First-principles data

formula & space group & system & method & mean atomic volume [Å3/atom] & experiment \\
\hline
SrFI & P4/nmm & - & rev-vdW-DF2 & 26.9 & - \\
cubic CdF2 & - & -2% uniaxial strain along [001] & GGA-PBE & 13.6 & unstrained CdF2 (Fm-3m): volume 13.03 Å³/atom (diffraction) \\
ceria (CeO2) & No. 225 & at 2 GPa & MS2 & 13.1 & CeO2 (Fm-3m) at ambient pressure: volume 13.19 Å³/atom (295 K, diffraction) \\
tetragonal ordered AlP0.5Sb0.5 & No. 115 & +0.75% uniaxial strain along [001] & LAK & 25.4 & - \\
rock-salt CsBr & Fm-3m & - & GGA-PBEsol & 46.4 & - \\
inverse perovskite Sc3AlN & - & - & LDA & 16.2 & - \\
zinc-blende CdS & F-43m & -3.6% biaxial strain in the (001) plane & PET-MAD-S 1.6 (machine-learned potential) & 24.8 & unstrained CdS (F-43m): volume 24.81 Å³/atom (diffraction) \\
VRuSi & F-43m & - & MACE-MPA-0 (machine-learned potential) & 15.9 & - \\
tetragonal TaMo2 & No. 139 & - & PET-MAD-S 1.6 (machine-learned potential) & 16.4 & - \\
antifluorite Li2Te & - & at 4.5 GPa & PBEsol+D3(BJ) & 18.8 & Li2Te (Fm-3m) at ambient pressure: volume 22.93 Å³/atom (diffraction) \\
Mg3Sb2 & C2/m & - & PET-OMAD-S (machine-learned potential) & 25.7 & Mg3Sb2 (P-3m1): volume 26.18 Å³/atom (diffraction) \\
tetragonal ordered Sc0.5Al0.5N & No. 123 & - & GGA-PBEsol & 9.9 & - \\
tetragonal ZrH2 & - & - & GGA-PBE & 9.2 & volume 9.25 Å³/atom (diffraction) \\
rhombohedral LaAlO3 & No. 167 & at 2 GPa & PET-MAD-S 1.6 (machine-learned potential) & 10.7 & LaAlO3 (R-3c) at ambient pressure: volume 11.05 Å³/atom (diffraction) \\
Li2F & P-3m1 & - & GGA-PBEsol & 11.9 & - \\
GaAlN2 & R3m & +1.6% biaxial strain in the (0001) plane & PET-MAD-S 1.6 (machine-learned potential) & 11.2 & - \\
tetragonal CdPb2S2Se & No. 139 & - & GGA-PBE & 26.2 & - \\
trigonal ordered Sn0.25Si0.75 & No. 156 & +2% biaxial strain in the (0001) plane & PET-MAD-S 1.6 (machine-learned potential) & 24.3 & - \\
rhombohedral ordered Mg0.5Zn0.5Se & No. 166 & - & GGA-PBE & 20.5 & - \\
B1 RbF & - & - & PET-OMAD-S (machine-learned potential) & 22.1 & volume 22.43 Å³/atom (diffraction) \\
tetragonal B2AsSb & No. 115 & - & rev-vdW-DF2 & 16.0 & - \\
cubic Co3NiAl4 & No. 229 & - & GGA-PBEsol & 11.4 & - \\
tetragonal LaMo2B2 & No. 139 & - & optB88-vdW & 15.8 & - \\
rock-salt BaSe & - & - & GGA-PBEsol & 35.3 & volume 35.94 Å³/atom (diffraction) \\
MgCu2-type ZrZn2 & - & -2% uniaxial strain along [001] & GGA-PBEsol & 15.9 & unstrained ZrZn2 (Fd-3m): volume 16.86 Å³/atom (diffraction) \\
tetragonal B2AsBi & No. 115 & - & SCAN & 16.9 & - \\
half-Heusler ZrCoBi & - & - & GGA-PBEsol & 19.3 & - \\
hexagonal TaN & No. 194 & - & PET-OMat-S (machine-learned potential) & 10.7 & volume 9.89 Å³/atom (diffraction) \\
rhombohedral MgGeN2 & No. 166 & - & SevenNet-l3i5 (machine-learned potential) & 9.8 & - \\
wurtzite BP & No. 186 & +1% uniaxial strain along [0001] & PET-OMat-S (machine-learned potential) & 11.9 & unstrained BP (F-43m): volume 11.77 Å³/atom (diffraction) \\
cubic AuIn2 & No. 225 & - & PET-OMat-S (machine-learned potential) & 24.5 & volume 22.91 Å³/atom (diffraction) \\
half-Heusler HfNiSn & No. 216 & - & GGA-PBEsol & 18.3 & volume 18.76 Å³/atom (diffraction) \\